Calculated properties

- ordered Cs₀.₂₅Rb₀.₇₅F₂ (No. 71): HSE06 V/N 20.2 Å³/atom
- Sb₂Si₂O₇ (No. 12): r2SCAN V/N 13.1 Å³/atom
- CdO (Fm-3m): r2SCAN V/N 13.2 Å³/atom; vs expt.: volume = 12.94 Å³/atom (diffraction)
- AuSnSb (No. 61): r2SCAN V/N 25.3 Å³/atom
- TiGe₂ (No. 62): PET-OMAD-S (machine-learned potential) V/N 16.0 Å³/atom; vs expt.: TiGe2 (Fddd): volume = 15.97 Å³/atom (diffraction)
- Sn3Si6C (Imm2): PBEsol V/N 21.5 Å³/atom
- ordered Ba₀.₈₇₅Ca₀.₁₂₅Pb₂ (No. 6): r2SCAN V/N 37.7 Å³/atom
- Zr₂Zn₃ (No. 63): PBEsol V/N 17.3 Å³/atom
- BaSr₂ReO₆ (No. 87): r2SCAN V/N 15.7 Å³/atom
- SrZnO₂ (No. 62): r²SCAN+D4 V/N 13.6 Å³/atom; vs expt.: volume = 13.90 Å³/atom (diffraction)
- IrRh4Cu2 (Imm2): PET-OMAD-S (machine-learned potential) V/N 13.0 Å³/atom
- PtPdNi₂SiGe₃ (No. 6): r2SCAN V/N 14.5 Å³/atom
- SrPd₂Bi (No. 59): PET-OMat-S (machine-learned potential) V/N 25.4 Å³/atom
- HfZr2ZnP (Cmc21): PBEsol V/N 19.0 Å³/atom
- Pd₂PtNiS₈ (No. 12): HSE06+D3 V/N 19.0 Å³/atom
- Fe₃Ge (No. 63): PET-OMat-S (machine-learned potential) V/N 11.9 Å³/atom; vs expt.: Fe3Ge (P63/mmc): volume = 12.21 Å³/atom (diffraction)